r²SCAN gives monoclinic VSn3S4Te4 [C2] (remark: doubtful: it includes the strain energy of another functional's geometry) a heat of formation of -0.36 eV/atom.
MN15-L predicts that triclinic C4H4O2 [P-1] (pressure: 1 GPa) (remark: doubtful) has a conduction-band effective mass of 2.02 m0.
MACE-MPA-0 (machine-learned potential) gives rhombohedral KRuO3 [R-3] (under biaxial strain of +4.5% in the (0001) plane) a volume of 16.0 Å3/atom.
WC gives Ga4Al4P5As3 [Pmm2] a calculated Eg^dir of 1.336 eV.
GGA-PBEsol predicts that Ba3Y4O9 [R3] (+2.4% biaxial strain in the (0001) plane) has an E_strained − E_unstrained of 13.48 meV atom⁻¹ and an avg. in-plane stress (+ = tension) of 5.470 GPa.
MS1 gives tetragonal Zr3MoC4 [I4/mmm] a D(E) averaged from about 0.2 eV below to about 0.2 eV above EF of 0.347 states/eV per atom.
PBEsol+SOC gives cubic MnNi2Li [Fm-3m] a largest local magnetic moment (spin contribution) of 3.045 Bohr magnetons and a largest orbital moment magnitude on any atom of 0.027 Bohr magnetons.
r²SCAN predicts that hexagonal YS [P6_3/mmc] (from an initial WZ structure) has a volume of 25.7 Å3/atom. In the lab, YS (Fm-3m) shows a volume of 20.65 Å³/atom (diffraction).
EAM (force field) predicts that cubic TiTaWCo [F-43m] has a volume of 15.9 Å3/atom.
GGA-PBEsol predicts that monoclinic Bi2InO4F [C2/m] (under biaxial strain of -1.6% in the (001) plane) has an onset of the high-absorption region (α ≥ 10/μm) of 3.368 eV, a spectral reflectance at 589 nm of 21.31 %, an optical constant n at 589 nm of 2.715, an optical constant k at λ = 589 nm of 0.001, an optical constant n at 193 nm of 2.145 and an optical constant k at λ = 193 nm of 1.749.
r2SCAN0 gives gamma-Si3N4 [Fd-3m] (+1.6% strain along [110], no Poisson relaxation) a calculated band gap Eg of 5.67 eV. Experiment gives unstrained Si3N4 (Fd-3m) a band gap of 5.05 eV.
rVV10 gives triclinic C15H15N3O2 [P-1] a calculated Eg^dir of 1.412 eV.